Computed values

Ta3B4 (space group Immm), +2.4% biaxial strain in the (001) plane, other dimensions held | SCAN | DOS near E_F (about ±0.2 eV) 0.276 states/eV per atom
V4Pd intermetallic (space group Fmmm, no. 69), 12 GPa | r2SCAN-L | DOS near E_F (about ±0.2 eV) 1.194 states/eV per atom
Cr8Al intermetallic (space group I4/mmm, no. 139) | DFT-r2SCAN | DOS near E_F (about ±0.2 eV) 0.686 states/eV per atom
PtPd2Zn6 intermetallic (space group C2/m, no. 12), (001)-plane biaxial strain: -2.25%, cell clamped out of plane | DFT-r2SCAN | DOS near E_F (about ±0.2 eV) 0.240 states/eV per atom | total energy per atom referenced to zero strain 14.77 meV atom⁻¹ | half-trace of the in-plane stress tensor (compression negative) -7.900 GPa
HfTiAsB (space group P63mc) | HSEsol | DOS near E_F (about ±0.2 eV) 0.252 states/eV per atom
hafnium carbide (Hf2C3) (space group Cmcm, no. 63) | DFT-PBEsol | DOS near E_F (about ±0.2 eV) 0.188 states/eV per atom
NaHg2LaP2 (space group P-3m1) | r2SCAN+D3(BJ) | DOS near E_F (about ±0.2 eV) 0.289 states/eV per atom
HfSnSeTe3 (space group Pm, no. 6) | DFT-PBEsol | DOS near E_F (about ±0.2 eV) 0.288 states/eV per atom
In3GaP2Sb2 (space group Pm) | DFT-r2SCAN | DOS near E_F (about ±0.2 eV) 0.071 states/eV per atom
PtCoO2 delafossite, shear strain of +2.25% between the [1-100] and [0001] directions | DFT-HSE06 | DOS near E_F (about ±0.2 eV) 0.063 states/eV per atom | total energy per atom referenced to zero strain 1.459 meV atom⁻¹ | shear stress component 2.044 GPa
ZrPt7 intermetallic (space group Fm-3m, no. 225) | DFT-PBEsol | DOS near E_F (about ±0.2 eV) 1.012 states/eV per atom
AgCu2Sn4 intermetallic (space group R-3m, no. 166) | HISS | DOS near E_F (about ±0.2 eV) 0.336 states/eV per atom
HgTe (space group P-3m1) | DFT (LDA) | DOS near E_F (about ±0.2 eV) 0.118 states/eV per atom | C11 53.89 GPa | C12 28.61 GPa | C13 29.05 GPa | C33 83.49 GPa | C44 -1.07 GPa
Ti3Cu4 intermetallic (space group I4/mmm, no. 139), uniaxial ε_[001] = -2.4%, ε_⊥ = 0 | DFT-PBEsol | DOS near E_F (about ±0.2 eV) 0.553 states/eV per atom | spin polarization around the Fermi energy 3.42 % | largest single-site spin moment (m_max) 0.230 μB | total energy per atom referenced to zero strain 6.315 meV atom⁻¹ | uniaxial stress σ (positive in tension) -6.069 GPa [measured: unstrained Ti3Cu4 (I4/mmm): ordered moment 0.17 μB (single crystal, for Ti, 5 K, single-crystal neutron diffraction)]
titanium chromium arsenide (TiCrAs2) (space group Pmc21, no. 26) | MS-B86bl | DOS near E_F (about ±0.2 eV) 0.609 states/eV per atom | spin polarization around the Fermi energy -4.88 % | largest single-site spin moment (m_max) 2.682 μB
PdCd intermetallic (space group Pm-3m, no. 221) | DFT-r2SCAN | DOS near E_F (about ±0.2 eV) 0.381 states/eV per atom | C11 122.1 GPa | C12 127.9 GPa | C44 69.40 GPa
In4NAsSb2 (space group P3m1, no. 156) | vdW-DF2 | DOS near E_F (about ±0.2 eV) 0.223 states/eV per atom
B2 CoGa (space group Pm-3m), +3.6% uniaxial strain along [001] | DFT-r2SCAN (remark: doubtful: the average over energy may be far from the value at the Fermi level itself, and can even change the other way) | DOS near E_F (about ±0.2 eV) 0.529 states/eV per atom
YCo intermetallic (space group Cmcm, no. 63), -3% axial strain in the [100] direction | DFT-PBEsol | DOS near E_F (about ±0.2 eV) 0.889 states/eV per atom | average band velocity magnitude at E_F 1.717 10⁵ m/s | total energy per atom referenced to zero strain 3.131 meV atom⁻¹ | uniaxial stress σ (positive in tension) -1.756 GPa
chromium germanide (Cr3Ge) (space group Pm-3n, no. 223), (111)-plane biaxial strain: -4.5%, cell clamped out of plane | DFT-PBEsol (remark: doubtful: the average over energy may be far from the value at the Fermi level itself, and can even change the other way) | DOS near E_F (about ±0.2 eV) 0.671 states/eV per atom
Ta3W2Mo3 (space group Immm), +2.4% uniaxial strain along [010] | LDA (VWN) | DOS near E_F (about ±0.2 eV) 0.478 states/eV per atom
Zn4Cu3 intermetallic (space group I4/mmm, no. 139), +1.5% axial strain in the [110] direction | DFT-HSE06 | DOS near E_F (about ±0.2 eV) 0.196 states/eV per atom
Sr2AgAuBi2 (space group P-4m2) | v2-sregTM | DOS near E_F (about ±0.2 eV) 0.084 states/eV per atom
RuCo3Al4 intermetallic (space group P4/mmm, no. 123) | DFT-HSE06 | DOS near E_F (about ±0.2 eV) 0.151 states/eV per atom